MgZnS2 (P4/mmm); DFT (PBE); elastic constant C44 51.96 GPa; Poisson's ratio (Hill average) 0.248; longitudinal speed of sound in a polycrystal 6.232 km/s; transverse speed of sound in a polycrystal 3.608 km/s; elastic Debye temperature 461.3 K
HfCrN2 (P4/mmm); MACE-MPA-0 (machine-learned potential); elastic constant C44 70.90 GPa; Poisson's ratio (Hill average) 0.310; longitudinal speed of sound in a polycrystal 5.840 km/s; transverse speed of sound in a polycrystal 3.064 km/s; elastic Debye temperature 467.9 K
wurtzite BP (P63mc); MACE-MPA-0 (machine-learned potential); elastic constant C44 81.37 GPa
HgZnSe2 (P3m1), P3m1 order with 38% unlike pairs; PET-OMAD-S+D3(BJ) (machine-learned potential); elastic constant C44 16.45 GPa; highest zone-centre vibration of the computed cell 235.4 cm⁻¹; energy relative to the P3m1 order with 25% unlike pairs -0.189 meV/atom; Poisson's ratio (Hill average) 0.361; longitudinal speed of sound in a polycrystal 3.428 km/s; transverse speed of sound in a polycrystal 1.599 km/s
B2 LaAg; optB88-vdW; elastic constant C44 22.66 GPa; Poisson's ratio (Hill average) 0.380; longitudinal speed of sound in a polycrystal 3.152 km/s; transverse speed of sound in a polycrystal 1.386 km/s; elastic Debye temperature 152.9 K; vs lab value: C44 = 20.9 GPa (270 K, elastic constant measurement), Debye temperature = 125 K (cubic, calorimetric)
LiAsO2 (R-3m); SevenNet-l3i5+D3(BJ) (machine-learned potential); elastic constant C44 53.35 GPa
InAlSe3 (P63/mmc); PET-OMAD-S (machine-learned potential); elastic constant C44 33.57 GPa; Poisson's ratio (Hill average) 0.357; longitudinal speed of sound in a polycrystal 4.241 km/s; transverse speed of sound in a polycrystal 1.997 km/s; elastic Debye temperature 232.0 K
Co5Ni2Cu (P3m1); EAM (force field); elastic constant C44 58.34 GPa; Poisson's ratio (Hill average) 0.323; longitudinal speed of sound in a polycrystal 5.410 km/s; transverse speed of sound in a polycrystal 2.769 km/s; elastic Debye temperature 413.0 K
In3As2Sb (P3m1); DFT (PBEsol); elastic constant C44 21.00 GPa; Poisson's ratio (Hill average) 0.298; Vickers hardness (empirical estimate) 3.531 GPa; longitudinal speed of sound in a polycrystal 3.802 km/s; transverse speed of sound in a polycrystal 2.040 km/s; elastic Debye temperature 217.4 K
NiCu2AuSn2 (I4mm); PET-OMat-S (machine-learned potential); elastic constant C44 52.34 GPa
TiN; DFT (PBEsol); elastic constant C44 169.8 GPa; vs lab value: C44 = 163 GPa (cubic)
β-Si3N4, initialized in the P63 phase; PET-OMAD-S (machine-learned potential); elastic constant C44 83.70 GPa; energy relative to the P63/m structure 0.00 meV/atom; vs lab value: C44 = 124 GPa (β)
SrMg2P2 (P-3m1); PET-MAD-S 1.6 (machine-learned potential); elastic constant C44 47.83 GPa
Ti4VC5 (R-3m); PET-OMAD-S (machine-learned potential); elastic constant C44 180.1 GPa
NbVC2 (P4/mmm); MACE-MPA-0 (machine-learned potential); elastic constant C44 142.6 GPa; Poisson's ratio (Hill average) 0.259; longitudinal speed of sound in a polycrystal 8.929 km/s; transverse speed of sound in a polycrystal 5.093 km/s; elastic Debye temperature 775.0 K
ScV2N2Cl (P-6m2); PET-MAD-S 1.6 (machine-learned potential); elastic constant C44 69.52 GPa; Poisson's ratio (Hill average) 0.248; longitudinal speed of sound in a polycrystal 7.608 km/s; transverse speed of sound in a polycrystal 4.405 km/s; elastic Debye temperature 631.7 K